DFT results

Hf<sub>4</sub>N<sub>3</sub> in I4/mmm by DFT-PBEsol (remark: doubtful: it includes the strain energy of another functional's geometry) → ΔH<sub>f</sub> -1.85 eV per atom
CsOs<sub>2</sub>O<sub>6</sub> in I4<sub>1</sub>/amd, neutral interstitial osmium, cell size N<sub>atoms</sub> = 36 by DFT-PBE (remark: doubtful: the average over energy may be far from the value at the Fermi level itself, and can even change the other way) → DOS near E<sub>F</sub> (about ±0.4 eV) 0.503 states/eV per atom
ordered In<sub>0.25</sub>Ga<sub>0.75</sub>As in Cm by PET-MAD-S 1.6 (machine-learned potential) → volume per atom 24.2 Å³/atom
potassium aluminum molybdate (10-10) in P-3m1, 4.9 Å slab by HSE06@PBE → calculated VBM–CBM gap 1.98 eV
lead sulphide, film, in (001) orientation,, thickness of about 15 Å, with substitution of the outermost Pb by Zn by DFT-HSE06 → valence band maximum below the vacuum level 5.48 eV
ordered W<sub>0.125</sub>Mo<sub>0.875</sub>N in P2/m by PET-OMAD-S (machine-learned potential) → ΔH<sub>f</sub> -0.58 eV per atom
ordered Mg<sub>0.5</sub>Zn<sub>0.5</sub>O (11-20) in P-6m2, 5.3 Å slab by HSE06@PBE → calculated lowest direct band-gap energy E<sub>dir</sub> 3.828 eV; vs measured: Mg0.5Zn0.5O (alloy, P63mc): band gap 4.5 eV (film)
ordered Sn<sub>0.5</sub>Ge<sub>0.25</sub>Si<sub>0.25</sub> in C2/m by PET-OMAD-S (machine-learned potential) → ΔH<sub>f</sub> 0.10 eV per atom
PtPd<sub>3</sub>Ge<sub>4</sub> in Cmc2<sub>1</sub> by DFT-PBEsol → DOS near E<sub>F</sub> (about ±0.4 eV) 0.280 states/eV per atom
SnSi7 in P-4m2, neutral Si vacancy (site 3 of 4), 32-atom cell, Si-rich by DFT-PBE → energy of formation 3.40 eV
NbW in Cmmm, neutral tungsten monovacancy, cell size N<sub>atoms</sub> = 32 by DFT-PBE → DOS near E<sub>F</sub> (about ±0.4 eV) 0.790 states/eV per atom
SnGeSTe in R3m, phosphorus at the tellurium position, 1/7 substitution by DFT-r2SCAN → unit cell dimension a 4.052 Å, lattice constant c 22.21 Å, mean dopant-site bond length (CN = 3) 2.466 Å, lattice volume change on a per-atom basis -2.095 %
Ga<sub>4</sub>Al<sub>3</sub>Sb<sub>7</sub> in Cm by r2SCAN+D3(BJ)-ATM → calculated largest energy gap near the Fermi level 0.978 eV, calculated energy gap between occupied and unoccupied states 0.978 eV
Zr2GeSi3N8 in Pm by DFT-PBEsol → density 4.203 g/cm3, mean nearest-neighbor separation 1.799 Å, unit cell dimension a 8.001 Å, cell length b 3.083 Å, lattice constant c 8.021 Å, β angle of the conventional unit cell 115.7 °
Hf<sub>3</sub>S<sub>4</sub>Se<sub>2</sub> in C2/m by rev-vdW-DF2 (remark: doubtful: it includes the strain energy of another functional's geometry) → ΔH<sub>f</sub> -1.67 eV per atom
ordered Sc<sub>0.6</sub>Al<sub>0.4</sub>N (010) in Immm, 8.9 Å slab by DFT (LDA) → valence band maximum below the vacuum level 4.28 eV
B2 GdZn (110), 5.1 Å slab by DFT-PBE → mean nearest-neighbor separation 3.017 Å, z<sub>max</sub> − z<sub>min</sub> of the slab's atomic positions 2.746 Å, separation of the closest pair of atoms 3.017 Å
Sc<sub>2</sub>In<sub>2</sub>AlN<sub>5</sub> (100) in C2/m, 4.6 Å slab by DFT-r2SCAN → surface energy σ 2.61 J/m^2
TaSbO<sub>5</sub> in Amm2, neutral tantalum monovacancy, cell size N<sub>atoms</sub> = 28 by DFT-PBEsol (remark: doubtful: the moment doesn't fit the electron count, so bands are partly filled on this k-mesh) → M<sub>tot</sub> per cell 2.559 μB, highest spin magnetic moment among all atomic sites 1.101 μB
MgCd<sub>2</sub>Zn<sub>3</sub>O<sub>6</sub> in R3 by DFT (LDA) (remark: doubtful: it includes the strain energy of another functional's geometry) → ΔH<sub>f</sub> -1.70 eV per atom
NbTiS4 in P-6m2, neutral S vacancy (next to 3 Ti), 24-atom cell, from the pure elements by PET-OMat-S (machine-learned potential) (remark: doubtful: it includes the strain energy of another functional's geometry) → energy of formation 1.08 eV
Cs2NaInCl6 in Fm-3m, (110) surface, 14.8 Å film by DFT-PBEsol → surface energy σ 0.20 J/m^2
TaAl3, (100) film, about 8 Å thick, with In for the outermost Al by DFT-PBE → work function 4.23 eV
fluorite-type PtSn<sub>2</sub>, neutral platinum monovacancy, tin-rich, 24 atoms/cell by DFT-PBE (remark: doubtful) → energy of formation 0.65 eV
ScAg2 in I4/mmm by DFT-PBE → DOS near E<sub>F</sub> (about ±0.4 eV) 0.437 states/eV per atom
CdZnO2 in P3m1, (11-20) surface, 6.9 Å film by DFT-HSE06 → E<sub>vac</sub> − E<sub>CBM</sub> 4.57 eV
W2MoGe2Si4 in C2/m, (010) surface, 4.6 Å film by DFT-r2SCAN → work function 4.66 eV
Sn<sub>3</sub>SSe<sub>5</sub> in R3, two-dimensional structure, 1-layer slab by PBE+D3(BJ) → hole effective mass (harmonic mean over directions) 0.403 mₑ
Na<sub>4</sub>PBr in R-3m, sulfur at the bromine position, 1/4 substitution by rev-vdW-DF2 (remark: doubtful: the moment doesn't fit the electron count, so bands are partly filled on this k-mesh) → calculated energy gap between occupied and unoccupied states 0.000 eV
CdZnSSe in P3m1, neutral selenium on the sulfur site, cell size N<sub>atoms</sub> = 36 by DFT-PBE → mean radial displacement of the defect's first coordination shell (positive outward) 0.089 Å, largest atomic shift in the host crystal 0.093 Å
ordered Sn<sub>0.125</sub>Si<sub>0.375</sub>Ge<sub>0.5</sub> in P1, carbon at the germanium position (site 1 of 4), 1/16 substitution by PBE0 → calculated largest energy gap near the Fermi level 1.157 eV, calculated energy gap between occupied and unoccupied states 1.157 eV
InGa<sub>2</sub>Sb<sub>3</sub> in P3m1, neutral gallium monovacancy (site 2 of 2), relative to the pure elements, supercell of 24 atoms by DFT-PBE (remark: doubtful) → energy of formation 1.96 eV